When Ga3In4As4Sb3 in R3m (at 8 GPa) is calculated with GGA-PBEsol, the volume is 25.3 Å³ per atom. When Ti2Co4InAl intermetallic in P4/mmm is calculated with SCAN (remark: doubtful), the net moment is 0.25 μB per atom. When C2H6Cl2SO in P2_1 (4 GPa) is calculated with r2SCAN+D3(BJ), the lowest optical phonon at the zone centre (negative if imaginary) is 56.83 cm⁻¹. When C4H10F4GeS2 in P2_1/c (3 GPa) is calculated with r2SCAN+D3(BJ), the volume is 8.8 Å³ per atom. As measured, C4H10F4GeS2 (P21/c) at ambient pressure has a volume of 10.28 Å³/atom (120 K, diffraction).